DFT (r2SCAN) gives Gd₂MgHfO₆ (gadolinium magnesium hafnium oxide) in P2₁/c a volume per atom of 12.3 Å^3/atom.

DFT (r2SCAN) gives the Sc-Co-Al compound Sc₂CoAl₃ in P6₃/mmc a volume per atom of 16.5 Å^3/atom.

r2SCAN+D4 predicts that Cd₂SbBr₂ in P2₁ has a volume per atom of 31.6 Å^3/atom.

DFT (r2SCAN) predicts that RbGdHfO₄ (rubidium gadolinium hafnium oxide) in P-42₁m has a volume per atom of 15.8 Å^3/atom.

DFT (r2SCAN) predicts that Li2TiN2 in P-3m1 has a volume per atom of 8.7 Å^3/atom.

DFT (r2SCAN) gives AcNi₂Sb₂ (actinium nickel antimonide) in P4mm a volume per atom of 23.3 Å^3/atom.

DFT (r2SCAN) gives ScHfZrCo₃Si₃ in Pna2₁ a volume per atom of 14.6 Å^3/atom.

r2SCAN+rVV10 predicts that Cd₇Sb₂Te₄ in C2/c has a volume per atom of 32.8 Å^3/atom.

DFT (r2SCAN) gives Li₂Hf₃N₄ (lithium hafnium nitride) in Immm a volume per atom of 12.1 Å^3/atom.

DFT (r2SCAN) gives LuBiMg2O6 in P-1 a volume per atom of 12.8 Å^3/atom.

r2SCAN+rVV10 gives stannite Cu₂HgSnTe₄ a volume per atom of 29.7 Å^3/atom.

DFT (r2SCAN) predicts that TaO2F in P6/mmm has a volume per atom of 15.5 Å^3/atom.

Experiment gives ScTe (P63/mmc) a volume of 24.71 Å³/atom (293 K, diffraction). DFT (PBEsol) gives ScTe (scandium telluride) in P4/nmm a volume per atom of 24.2 Å^3/atom.

PBE0 predicts that Cs₃VMo₂(SO₄)₆ in P-3 has a volume per atom of 16.1 Å^3/atom.

DFT (r2SCAN) predicts that LuTiO3 in Cc has a volume per atom of 12.1 Å^3/atom.

DFT (r2SCAN) gives CsCdAl₂P₃ (cesium cadmium aluminum phosphide) in Ama2 a volume per atom of 24.4 Å^3/atom.